DFT results

HfMoSi in Ima2, no. 46 by PET-OMAD-S (machine-learned potential) => bulk modulus B_0 170 GPa
Zr3Si3N8 in R-3m by SevenNet-0 (machine-learned potential) => bulk modulus B_0 238 GPa
Al3PAs2 in I-4m2, no. 119 by LAK => bulk modulus B_0 78 GPa
PtNiSi in Pm, no. 6 by MACE-MPA-0 (machine-learned potential) => bulk modulus B_0 184 GPa
Zr2SiN4 in Fd-3m, no. 227 by PBEsol => bulk modulus B_0 239 GPa
LT-TiPtGe by PBEsol => bulk modulus B_0 168 GPa
InGaPAs in I212121, no. 24 by PBE => bulk modulus B_0 60 GPa
Ta2NbMoP4 in Pm, no. 6 by PET-OMat-S (machine-learned potential) => bulk modulus B_0 170 GPa
Ag10Cu2Sn3Sb in Pm by MACE-MPA-0 (machine-learned potential) => bulk modulus B_0 69 GPa
Al8P7Sb in Cm by PET-OMat-S (machine-learned potential) => bulk modulus B_0 75 GPa
Sc2YN3 in P-3m1 by MACE-MPA-0 (machine-learned potential) => bulk modulus B_0 187 GPa
In3Ga2AlSb6 in P3m1, no. 156 by PET-MAD-S 1.6 (machine-learned potential) => bulk modulus B_0 46 GPa
Al4NP2As in R3m by PET-OMat-S (machine-learned potential) => bulk modulus B_0 86 GPa
ordered Cd0.5Zn0.5Se in P-4m2, no. 115 by PET-OMAD-S (machine-learned potential) => bulk modulus B_0 56 GPa
ordered CdSe0.25S0.75 in P-43m, no. 215 by PBEsol => bulk modulus B_0 59 GPa
alpha-PbO2-type SnO2 in Pbcn by PET-OMat-S (machine-learned potential) => bulk modulus B_0 167 GPa; vs measured: bulk modulus 199 GPa (powder, X-ray diffraction in a diamond anvil cell)
YInN2 in C2/m, no. 12 by SevenNet-0 (machine-learned potential) => bulk modulus B_0 150 GPa
Y2Te2S in R-3m by PBE+D3(BJ) => bulk modulus B_0 32 GPa
In3Ga2AlP6 in C222, no. 21 by PET-OMAD-S (machine-learned potential) => bulk modulus B_0 72 GPa
Nb2N3 in P-3m1, no. 164 by PBEsol => bulk modulus B_0 318 GPa; vs measured: Nb2N3 (Pnma): bulk modulus 300 GPa (compression in a diamond anvil cell)
GaAlPSb in Pmm2, no. 25 by r²SCAN+rVV10 => bulk modulus B_0 70 GPa
Hf3VB4 in Pm, no. 6 by PET-OMat-S (machine-learned potential) => bulk modulus B_0 198 GPa
RuFeS4 in P2/m, no. 10 by WC => bulk modulus B_0 174 GPa
AgCu2AuSn2 in I4mm, no. 107 by PET-OMat-S (machine-learned potential) => bulk modulus B_0 80 GPa